In4GaSb2As3 (Cm) by LDA => calculated electronic band gap 0.00 eV
W, (110)-cut slab, approximately 11 Å thick, with Ag on the outermost W sites by optB86b-vdW => calculated electronic band gap 0.00 eV
RbF (rubidium fluoride), (001)-cut slab, film thickness ~11 Å by HSE06 => calculated electronic band gap 6.36 eV
B8AsP3Sb4 (I-4m2) by PBEsol => calculated electronic band gap 0.58 eV
InGaNAs (P3m1), (11-20) surface, 7.1 Å film by LDA => calculated electronic band gap 0.25 eV
GaScO3 (R-3) by r²SCAN0 => calculated electronic band gap 7.45 eV
Pb2SnSTe2 (Cm) by PBE => calculated electronic band gap 0.39 eV
PbBr2 (lead bromide) (P-3m1), nanosheet, 1L by PBE0@PBE => calculated electronic band gap 4.42 eV [expt.: bulk PbBr2 (Pnma): band gap 4.1 eV (8 K, two-photon excitation spectroscopy)]
CsI (cesium iodide), (001)-cut slab, approximately 8 Å thick, with Tl on the outermost Cs sites by r²SCAN => calculated electronic band gap 3.49 eV
Zr-Ti compound ZrTi (P-3m1), (10-10) surface plane, 7.9 Å thick layer by PBEsol => calculated electronic band gap 0.00 eV
Ga2Al3P4As(010) surface (Cm), 5.8 Å thick layer by revPBE => calculated electronic band gap 0.43 eV
ScAsSeTe2, nanosheet by HSEsol => calculated electronic band gap 0.73 eV
GaS (gallium sulfide) (R3m), nanosheet, 3-layer by HSE06@PBE => calculated electronic band gap 2.57 eV [expt.: GaS (3-layer polytype, R3m): band gap 2.53 eV (nanostructure, optical)]
Ga4Sb2AsP (P-42m) by PBE => calculated electronic band gap 0.00 eV
Sn2PtSSe5 (Cm), nanosheet, 1L by PBE => calculated electronic band gap 1.03 eV
BiSb3Se3Te3 (Cm), sheet, 2 layers by HSE06@PBE => calculated electronic band gap 0.62 eV